First-principles data

When monoclinic Cs4P3Cl3 in Cm, monoclinic is calculated with LAK (remark: doubtful), the m_h* (harmonic average over directions) is 7.443 m0.
We ran r²SCAN on InGa2Al2Sb5 in Cm and found that its average distance from the Sb site to its 4 nearest neighbors is 2.702 Å.
When trigonal Zr2SSe3 in P3m1, trigonal is calculated with HSE, the calculated band gap is 0.9 eV.
We ran DFT-LDA on trigonal In2AlSb3 in P3m1, trigonal (-2% uniaxial strain parallel to [11-20]) and found that its average volume per atom is 31 A^3/atom.
We ran r2SCAN+rVV10 on cubic NaNi4Sb12 in Im-3, cubic and found that its DOS near E_F (about ±0.4 eV) is 0.516 states/eV per atom.
We ran GGA-PBE on trigonal CdZnO2 in P3m1, trigonal (remark: doubtful: the gap is so narrow that the bands may be crossed or inverted) and found that its calculated band gap is 0.0 eV.
When triclinic BaSr3Cr4O12 in P1, triclinic is calculated with PBE+U, the formation enthalpy is -2.6 eV atom⁻¹.
We ran GGA-PBEsol on monoclinic Ni3Ag3Sn2 in Pm, monoclinic (+2% isotropic strain within the (001) plane) and found that its DOS near E_F (about ±0.2 eV) is 0.529 states/eV per atom, its E_strained − E_unstrained is 7.327 meV per atom and its mean biaxial stress (tension positive) is 3.791 GPa.
When tetragonal La2BiAlO6 in P4/mmm, tetragonal is calculated with MACE-MPA-0 (machine-learned potential) (remark: without LO-TO splitting), the ω_max(Γ) is 761 cm-1.
When trigonal Pb2SnTi3O9 in P-3m1, trigonal is calculated with PBE+U, the m_h* (harmonic average over directions) is 0.435 m0.
When orthorhombic La2WO6 in P212121, orthorhombic (under uniaxial strain of +2% in the [010] direction, other dimensions fixed) is calculated with PBE0@PBE, the calculated minimum direct band gap is 5.914 eV.
When Ti4CN in I-4m2 (-1% uniaxial strain along [100]) is calculated with PET-MAD-S 1.6 (machine-learned potential), the average volume per atom is 13 A^3/atom.
When γ-gallium(II) selenide in R3m, rhombohedral (+2.4% isotropic strain within the (0001) plane) is calculated with rev-vdW-DF2, the E_strained − E_unstrained is 8.529 meV per atom and the mean biaxial stress (tension positive) is 2.290 GPa.
When tetragonal Ba2HgMgO4 in P4/mmm, tetragonal is calculated with PET-OMat-S (machine-learned potential), the shear modulus (VRH average) is 20.52 GPa, the Young's modulus E in the Hill approximation is 54.32 GPa, the c11 is 105.1 GPa, the c12 is 45.00 GPa, the c13 is 26.98 GPa and the c33 is 69.53 GPa.
We ran GGA-PBE on tetragonal CeTi2Ga2Sb in P4mm, tetragonal (at 0.5 GPa) and found that its average volume per atom is 21 A^3/atom.
When orthorhombic perovskite BTO (at 5 GPa) is calculated with GW (G₀W₀@PBE), the calculated minimum direct band gap is 3.551 eV. Experiment gives BaTiO3 (tetragonal, P4mm) at ambient pressure a smallest direct gap of 3.13 eV (single crystal, 298 K, from k^2 extrapolation, optical absorption edge).
We ran WC on wurtzite GaN in P63mc (+2% uniaxial strain along [1-100], other dimensions held) (remark: doubtful) and found that its tension-positive uniaxial stress is 6.312 GPa.
When HfSi7C8 in P3m1 is calculated with MACE-MPA-0 (machine-learned potential), the lowest zone-center optical phonon frequency (negative if imaginary) is -25.40 cm-1.
When cubic titanium trialuminide (TiAl3) in Pm-3m, cubic (keeping the HfAl3 lattice) is calculated with r²SCAN, the ν_H is 0.211, the isotropic aggregate V_P is 7.168 km s⁻¹, the transverse wave speed c_T in a polycrystalline solid is 4.339 km s⁻¹ and the elastic-constant Debye temperature T_D is 558.4 K. Experiment gives unstrained TiAl3 (I4/mmm) a Poisson's ratio of 0.196 (ultrasonic pulse echo) and a Debye temperature of 681 K (single crystal, 295 K, from elastic constants, ultrasonic velocities).
We ran GGA-PBE on monoclinic Al4PAs3 in Cm, monoclinic and found that its static dielectric constant κ is 11.
We ran MACE-MPA-0 (machine-learned potential) on Cd6S2Se3Te in P3m1 and found that its lowest zone-center optical phonon frequency (negative if imaginary) is 20.22 cm-1.
When monoclinic WMo3O12 in Pm, monoclinic is calculated with rVV10, the lowest zone-center optical phonon frequency (negative if imaginary) is 45.80 cm-1.
We ran GGA-PBEsol on trigonal NiCuSn2 in P-3m1, trigonal and found that its average volume per atom is 17 A^3/atom.
We ran MACE-MPA-0 (machine-learned potential) on cubic nickel diarsenide (NiAs2) in Pa-3, cubic (keeping the PtAs2 lattice) and found that its lowest zone-center optical phonon frequency (negative if imaginary) is 79.48 cm-1.